First-principles data

formula; symmetry; case; expt.; theory; remark; result
AuCrS₂; R3̄m; -; -; r2SCAN+rVV10; -; calculated energy band gap 1.11 eV
Ca5Y4Te11; R-3m; -; -; r2SCAN+rVV10; -; average volume per atom 33.3 Å3/atom
VF2; P-3m1; -; VF2 (tetragonal, P42/mnm): density 3960 kg/m³, or 3.96 g/cm³; r2SCAN+rVV10; -; "density 4.09 g/cm3; cohesive energy (E_coh) 5.19 eV per atom"
BiOF; Pnma; -; BiOF (P4/nmm): band gap 3.93 eV (powder, diffuse reflectance); HSE; -; calculated min. direct gap 4.63 eV
Na₂CdSnSe₄; Pc; -; -; r2SCAN+rVV10; -; average volume per atom 30.3 Å3/atom
Pb₂SnBr₆; R3̄m; -; -; vdW-DF-cx; -; magnetization M 0.00 Bohr magnetons per atom
CaB₂O₄(I); -; non-spin-polarized; -; r2SCAN+rVV10; -; calculated energy band gap 5.97 eV
LiVF₃; P2₁/c; -; -; r2SCAN+rVV10; -; formation enthalpy -3.07 eV per atom
Ra₉Pr₄W₁₁O₄₈; P1; -; -; r²SCAN; 4f moments left out; magnetization M 0.00 Bohr magnetons per atom
NaLi(BF₄)₂; R32; -; -; HSE; -; calculated energy band gap 9.96 eV
MgMn₂N₃; P3₁12; -; -; r²SCAN; -; "density 5.35 g/cm3; energy relative to competing phases 38 meV per atom; cohesive energy (E_coh) 4.48 eV per atom"
CsCrBrCl₂; Cc; -; -; r2SCAN+rVV10; -; "density 3.99 g/cm3; energy relative to competing phases 7 meV per atom; cohesive energy (E_coh) 3.47 eV per atom"
LuTaO₄; P2₁2₁2; -; LuTaO4 (phase not stated): density 9.75 g/cm³; HSE; -; "calculated min. direct gap 4.87 eV; density 9.25 g/cm3; energy relative to competing phases 87 meV per atom"
CaMgNiH₄; P2₁3; -; -; r²SCAN; -; "density 2.81 g/cm3; energy relative to competing phases -26 meV per atom; cohesive energy (E_coh) 3.02 eV per atom"
SrGa₂Se₄; I4̄; -; -; HSE; -; calculated min. direct gap 3.13 eV
CsBe4AsP2; P4/mmm; -; -; r2SCAN+rVV10; -; formation enthalpy -0.42 eV per atom
SrLaV₂O₆; Fm3̄m; -; -; r²SCAN; -; bulk modulus B0 201 GPa
Cd₃AsI₃; Cm; -; -; r2SCAN+rVV10; -; magnetization M 0.00 Bohr magnetons per atom
MnSiO3; P21/c; -; volume 11.39 Å³/atom (diffraction); r2SCAN+U; -; average volume per atom 11.5 Å3/atom
Cs2Eu2OTe2; I4/mmm; -; -; r2SCAN+rVV10; the magnetic order is undecided; magnetization M 2.00 Bohr magnetons per atom
ErMg₃; Fm3̄m; -; -; GGA-PBE; -; "G 24 GPa; E 60 GPa"
Ru(CN)₂; P3̄1m; -; -; r²SCAN; -; average volume per atom 13.0 Å3/atom
half-Heusler VRuSb; F-43m; -; -; GGA-PBE; -; "density 8.25 g/cm3; energy relative to competing phases 39 meV per atom; cohesive energy (E_coh) 5.15 eV per atom"
Hg₄S₃; C2; -; -; r²SCAN; -; average volume per atom 25.7 Å3/atom
RbMn₂PPo; I4mm; -; -; r²SCAN; -; average volume per atom 27.8 Å3/atom
Cu₂CdO₂; P4₁2₁2; -; -; HSE; -; calculated energy band gap 1.30 eV
(C₄H₈S₂)(Br₂); P1̄; -; -; r2SCAN+D4; -; calculated min. direct gap 2.05 eV
PbS; Cmcm; -; PbS (Fm-3m): band gap 0.4 eV (298 K); HSE; -; calculated energy band gap 1.61 eV
WN; Pm3̄m; -; WN (P-6m2): volume 10.23 Å³/atom (diffraction); r²SCAN; -; average volume per atom 11.5 Å3/atom
FeSBr; Pca21; -; -; r2SCAN+rVV10; -; magnetization M 0.00 Bohr magnetons per atom
TiCo7; Fm-3m; -; -; r²SCAN; -; magnetization M 1.32 Bohr magnetons per atom
UHfO₄; R3̄m; -; -; r2SCAN+U; the magnetic order is undecided; magnetization M 0.33 Bohr magnetons per atom